With r2SCAN meta-GGA, we obtain for monoclinic ordered Cd0.4Zn0.6O (space group Cm, No. 8) (-2.4% strain applied along the [100] axis) a lowest zone-center optical phonon frequency (negative if imaginary) of 51.33 1/cm.
Calculations on CuSbF6 (space group R-3) with r2SCAN meta-GGA yield a net magnetic moment μ of 0.01 Bohr magnetons per atom.
Calculations on tetragonal YMn2SiP (space group I4mm, No. 107) with DFT (PBEsol) yield an aggregate shear-wave velocity VS of 3.877 km/s and an elastic Debye temperature θD of 526.6 K.
Calculations on trigonal CrHfAs2 (space group P-3m1, No. 164) with optPBE-vdW yield a density of states within about 0.4 eV of the Fermi energy of 0.501 states/eV per atom and a maximum local spin moment of 2.759 μ_B.
Calculations on tetragonal CaFe2Si2 (space group I4/mmm, No. 139) (+2% strain along [100], no Poisson relaxation) with PET-OMat-S (machine-learned potential) yield a lowest zone-center optical phonon frequency (negative if imaginary) of 187.0 1/cm.
Calculations on tetragonal SrRhAl4Si2 (space group P4/mmm, No. 123) with r2SCAN meta-GGA yield an atomic volume of 18.3 Å³ per atom.
Calculations on monoclinic Rb2AcYS4 (space group P2/m, No. 10) with r2SCAN meta-GGA yield a theoretical density of 4.216 g/cm³, an average distance from each atom to its closest neighbor of 2.972 Å, an a of 7.400 Å, a b lattice parameter of 4.262 Å, a unit cell dimension c of 8.063 Å and a β angle of the conventional unit cell of 107.7 deg.
With DD-r2SCANH, we obtain for Mg2SiSe4 (space group I-42m) a computed VBM–CBM gap of 4.56 eV.
With PBEsol+DMFT, we obtain for perovskite strontium ferrate(IV) (+1.5% (110) biaxial strain) a computed VBM–CBM gap of 0.00 eV. When SrFeO3 (Pm-3m) is measured, the band gap is 0.0 eV (film, ellipsometry).
Calculations on tetragonal MgB2GeN4 (space group I-42m, No. 121) (+1.2% strain applied along the [100] axis) with GW (G0W0@HSE06) yield a computed VBM–CBM gap of 4.82 eV.
Calculations on tetragonal ordered Mg0.75Zn0.25Se (space group I-42m, No. 121) with MS-B86bl yield a me* of 0.20 mₑ.
With HSE06 hybrid DFT, we obtain for cubic TiRu3 (space group Pm-3m, No. 221) a computed VBM–CBM gap of 0.00 eV.
Calculations on orthorhombic LaPtGe (space group Fdd2, No. 43) with DFT (PBEsol) yield an atomic volume of 22.4 Å³ per atom.
With HSE06 hybrid DFT, we obtain for SrGe2Bi (space group P4/mmm) an atomic volume of 25.6 Å³ per atom.
With DFT (PBEsol), we obtain for monoclinic Na4AuIBrCl (space group P2/m, No. 10) (-1.6% strain applied along the [001] axis) (remark: without LO-TO splitting) a highest Γ-point phonon frequency of 196 1/cm.
Calculations on cubic dinickel phosphide (Ni2P) (space group Fm-3m, No. 225) with DFT-LDA yield an atomic volume of 11.3 Å³ per atom. Experimentally, Ni2P (P-62m) has a volume of 11.17 Å³/atom (diffraction).